First-principles data

Calculations on tetragonal ScZnTlC₂ (P4̄m2) (under an applied pressure of 5 GPa) with PBE yield a lattice constant a of 3.840 Å, a c-axis lattice parameter of 5.445 Å, a density of 7.006 g/cm³, an average nearest-neighbor distance of 2.264 Å, a d_min(C–first shell) of 2.196 Å and a longest C bond length in the first coordination shell of 2.196 Å.
With PBE, we obtain for tetragonal Ta₂Se₈I (I422) (biaxially strained by -0.8% in the (001) plane) a lattice constant a of 9.690 Å, a c-axis lattice parameter of 12.98 Å, a density of 6.104 g/cm³, an average nearest-neighbor distance of 2.542 Å, a d_min(I–first shell) of 3.281 Å and a longest I bond length in the first coordination shell of 3.281 Å. Experiment gives unstrained Ta2Se8I (I422) a = 9.555, c = 12.797 Å (powder X-ray diffraction).
With PBEsol, we obtain for Ruddlesden–Popper Sr₂FeO₃F (spin-restricted) a lattice constant a of 3.720 Å, a c-axis lattice parameter of 13.10 Å, a density of 5.463 g/cm³ and an average nearest-neighbor distance of 2.140 Å. Experiment gives Sr2FeO3F (P4/nmm) a = 3.866, c = 13.177 Å.
With PBEsol, we obtain for rhombohedral Co₂Al₃ (R3̄m) a lattice constant a of 2.726 Å, a c-axis lattice parameter of 29.71 Å, a density of 5.178 g/cm³ and an average nearest-neighbor distance of 2.436 Å.